Sc3Pb in I4/mmm, (100) facet, 6.5 Å film; rVV10; vacuum work function: 3.64 eV
Mg2In3AlO8 in R-3m, neutral point defect v_In, 28-atom cell, from the pure elements; DFT-PBEsol; defect formation enthalpy ΔHf: 8.29 eV
ordered Ge0.75Si0.25O2 in C2; DFT-PBEsol; mean atomic volume: 14.7 A^3/atom
hafnium chloronitride, sheet; hybrid DFT (HSE06); calculated widest gap in the density of states around EF: 3.417 eV; calculated highest occupied to lowest unoccupied eigenvalue gap: 3.417 eV
ordered MoS1.5Se0.5 in P3m1; PBE0; calculated widest gap in the density of states around EF: 2.077 eV; calculated highest occupied to lowest unoccupied eigenvalue gap: 2.077 eV; vs measured: MoS1.5Se0.5 (alloy, P63/mmc): optical gap 1.79 eV (1 layer, photoluminescence)
SrCa2MgPb2 in Pmn21, (100) facet, 5.1 Å film; DFT-PBE; average distance from each atom to its closest neighbor: 3.032 Å; extent of the slab's atomic coordinates along the surface normal: 2.884 Å; closest atom–atom distance: 2.852 Å
L11 NiCu in R-3m, (10-10) facet, 3.6 Å film; DFT-PBEsol; E_surf: 2.32 J m⁻²
CoNi2Si6 in Immm, (100) surface, 5.7 Å film; PW91; DOS near EF (about ±0.2 eV): 0.572 states/eV per atom
CdMnBr4, sheet; DFT-PBEsol; largest on-site spin moment: 4.400 Bohr magnetons
Bi3SbSe6, neutral point defect v_Se (site 2 of 6) in a sheet, 20-atom cell; PBE+D3(BJ) (remark: doubtful); CBM depth below vacuum: 4.59 eV
zinc-blende SiGe in F-43m; SCAN; calculated electronic band gap: 0.86 eV; vs measured: Si0.5Ge0.5 (alloy, amorphous): optical gap 1.45 eV (film, hydrogenated a-Si,Ge:H, about 50 at.% Ge, glow discharge, Tauc plot)
NbWO4, (010) film, about 11 Å thick ({110} on the underlying tetragonal axes), with Se for the outermost O; DFT-PBE; DOS near EF (about ±0.2 eV): 0.696 states/eV per atom